With GFN1-xTB (tight binding), we obtain for CoNiSi4 (P4/mmm) (-2.25% uniaxial strain along [100]) a V/N of 14.1 Å3/atom.
Calculations on Y3NiGe2 (Pnma) with DFT-PBE yield a cell length a of 11.40 Å, a unit-cell edge length b of 4.163 Å and a c-axis lattice parameter of 11.35 Å.
With rev-vdW-DF2, we obtain for SrSiS2F2 (Pmn21) an electron effective mass m* of 0.53 mₑ.
With PBE+D3(BJ), we obtain for WMoS4 (R3m) a hole eff. mass (directional harmonic avg.) of 0.658 mₑ.
Calculations on SiSn (R3m) (-3% biaxial strain in the (0001) plane) with DFT-PBEsol yield a cell length a of 4.111 Å, a c-axis lattice parameter of 73.76 Å, a ρ_calc of 4.742 g/cm³, a mean nearest-neighbour (NN) spacing of 2.547 Å, a shortest center-to-vertex distance in the Sn coordination polyhedron of 2.547 Å and a d_max from Sn to its first coordination shell of 2.597 Å.
With MACE-MPA-0 (machine-learned potential), we obtain for YCuS2O8 (Amm2) (remark: doubtful: it relaxed to a cell whose proportions differ from the given one's by over 8%; without LO-TO splitting) an ω_max(Γ) of 1137 cm^-1.
Calculations on Ca3MnCr2O8 (P21) with PBE+U yield a maximum atom-resolved spin moment of 3.230 Bohr magnetons.
With MACE-MPA-0 (machine-learned potential), we obtain for MgAgZn2 (Fm-3m) a V/N of 16.6 Å3/atom.
Calculations on Hg2SeTe (R-3m) with PET-MAD-S 1.6 (machine-learned potential) yield a V/N of 26.1 Å3/atom.
With PBE0, we obtain for InGaAlP3 (P3m1) a theoretical E_g (direct) of 2.461 eV.
Calculations on ScGaO3 (R3c) (-3% uniaxial strain along [0001], other dimensions held) with GW (G0W0@PBE) yield a theoretical electronic band gap of 5.89 eV.
With DFT-PBE, we obtain for KNa2PS4 (I-42m) an elastic stiffness coefficient c13 of 15.66 GPa, an elastic stiffness coefficient c33 of 25.54 GPa, an elastic stiffness coefficient c44 of 10.72 GPa, a ν (Hill average) of 0.317, a longitudinal sound speed in the polycrystalline material of 4.231 km/s and a polycrystalline transverse sound velocity of 2.192 km/s.
Calculations on Ta3Nb3C2N4 (Cm) (-1% biaxial strain parallel to (001)) with DFT-PBEsol yield a DOS within ~0.4 eV of E_F of 0.331 states/eV per atom, an E_strain of 4.350 meV per atom and an average of the two in-plane principal stresses (tension taken as positive) of -6.760 GPa.
Calculations on AuPd3 (Pm-3m) (cell parameters taken from AuAg3) with PET-OMAD-S (machine-learned potential) yield an incompressibility of 115 GPa.
Calculations on LiC (Immm) (-2.4% biaxial strain parallel to (001)) with HSE06@PBE yield a theoretical E_g (direct) of 4.325 eV.
With DFT (LDA), we obtain for W2MoO9 (P4/mmm) a cell length a of 3.784 Å, a c-axis lattice parameter of 11.35 Å, a ρ_calc of 6.207 g/cm³ and a mean nearest-neighbour (NN) spacing of 1.891 Å.
With SevenNet-l3i5 (machine-learned potential), we obtain for BaHfZn2 (P4/mmm) (uniaxial strain ε = +1% along [110]) (remark: doubtful: it relaxed to a cell whose proportions differ from the given one's by over 8%) a V/N of 24.8 Å3/atom.
Calculations on MnFePtNi (Pmm2) (+2% biaxial strain in the (010) plane) with PET-OMat-S (machine-learned potential) yield an E_strain of 4.410 meV per atom and an average of the two in-plane principal stresses (tension taken as positive) of 2.713 GPa.
With DFT-PBEsol, we obtain for Mg2Zn3O5 (Imm2) (uniaxial strain ε = -1% along [100]) a cell length a of 3.200 Å, a unit-cell edge length b of 16.06 Å, a c-axis lattice parameter of 4.600 Å, a ρ_calc of 4.562 g/cm³, a mean nearest-neighbour (NN) spacing of 1.968 Å and a shortest center-to-vertex distance in the O coordination polyhedron of 1.962 Å.
Calculations on Hg2TiSe4 (I-4) with DFT (LDA) yield a V/N of 25.4 Å3/atom.
In experiments on CdO (cubic, Fm-3m), the density is 8150 kg/m³ (298 K). Calculations on wurtzite CdO with DFT-PBE yield a ρ_calc of 6.236 g/cm³, a mean nearest-neighbour (NN) spacing of 2.228 Å, a cell length a of 3.683 Å, a c-axis lattice parameter of 5.822 Å and an average Cd-site bond length (4 nearest neighbors) of 2.232 Å.
Measurements on Sr2CaWO6 (P21/c) at ambient pressure find a volume of 13.84 Å³/atom (293 K, diffraction). With DFT-PBEsol, we obtain for Sr2CaWO6 (Fm-3m) (P = 2 GPa) a V/N of 13.7 Å3/atom.
Calculations on TaNbC2 (P4/mmm) (-1% biaxial strain parallel to (110)) with PET-OMat-S (machine-learned potential) yield an E_strain of 5.147 meV per atom and an average of the two in-plane principal stresses (tension taken as positive) of -7.431 GPa.
With DFT-PBE, we obtain for RhO2 (P42/mnm) a DOS within ~0.2 eV of E_F of 0.604 states/eV per atom.
With DFT-PBEsol, we obtain for La2Ta2O9 (C2/m) a cell length a of 15.49 Å, a unit-cell edge length b of 3.878 Å, a c-axis lattice parameter of 6.685 Å, a ρ_calc of 6.827 g/cm³, a mean nearest-neighbour (NN) spacing of 2.004 Å and a β (conventional cell) of 108.3 °.
Calculations on TaMnCoAl (F-43m) with rSCAN yield a V/N of 12.8 Å3/atom.
Calculations on Cd2CrO4 (I4/mmm) with DFT-PBEsol yield a total magnetic moment per atom of 0.27 μB/atom.
With GLLB-SC, we obtain for ScNbO4 (P-4m2) (P = 2 GPa) a hole eff. mass (directional harmonic avg.) of 1.623 mₑ.
With PBE+U, we obtain for CuZnO2 (P-6m2) a DOS within ~0.2 eV of E_F of 0.472 states/eV per atom and a mean Fermi speed of 2.973 10⁵ m/s.
With MS2, we obtain for wurtzite GaAs (P63mc) (+2.4% uniaxial strain along [0001]) an E_strain of 5.920 meV per atom and a uniaxial tensile stress (negative in compression) of 3.432 GPa.
With DFT-PBEsol, we obtain for a two-dimensional structure of AgBr an EA of 4.58 eV.
Calculations on CdHgZnTe3 (Imm2) with DFT-r2SCAN yield an E_form of -0.43 eV atom⁻¹.